Computed values

PBEsol run on orthorhombic Nb2WCo5Ni4 (Pmm2, orthorhombic) (remark: doubtful) finished: maximum local spin moment = 0.111 μ_B
HLE16 run on trigonal Na2SrMnP2O8 (P-3m1, trigonal), lattice fixed to that of Na2BaMnP2O8 finished: maximum local spin moment = 4.706 μ_B
HSE06 run on tetragonal FeSnAl (I4mm, tetragonal), lattice fixed to that of FeGaAl finished: maximum local spin moment = 1.364 μ_B
HSE06 run on orthorhombic Tl2FeSe2 (Ibam, orthorhombic), lattice fixed to that of K2FeSe2 finished: maximum local spin moment = 3.542 μ_B
SCAN run on Rb3NiO2 (P42/mnm), spins ferromagnetic finished: maximum local spin moment = 0.865 μ_B
PBEsol run on GdOCl (P4/nmm), -1.5% uniaxial strain along [001] finished: maximum local spin moment = 6.781 μ_B, elastic strain energy = 0.897 meV per atom, uniaxial stress (tension positive) = -1.054 GPa
r²SCAN run on Ba2UNiO6 (Fm-3m) finished: maximum local spin moment = 1.629 μ_B
HLE17 run on Ni2SiO4 spinel finished: maximum local spin moment = 1.596 μ_B [experimental value: Ni2SiO4 (Pnma): ordered moment 2.08 μB (for Ni, 2 K, neutron powder diffraction)]
LDA+U run on rhombohedral NiMoF6 (R-3, rhombohedral) finished: maximum local spin moment = 1.695 μ_B
PBEsol run on tetragonal Rh8Co (I4/mmm, tetragonal), P = 6 GPa (remark: doubtful) finished: maximum local spin moment = 1.385 μ_B
PBEsol+SOC run on rhombohedral SrReF6 (R-3m, rhombohedral), lattice fixed to that of BaReF6 finished: maximum local spin moment = 2.371 μ_B, largest absolute orbital contribution to an atom's magnetic moment = 0.119 μ_B
HSEsol run on monoclinic HfZrVTe6 (Cm, monoclinic), antiferromagnetic order between adjacent (001) planes finished: maximum local spin moment = 2.048 μ_B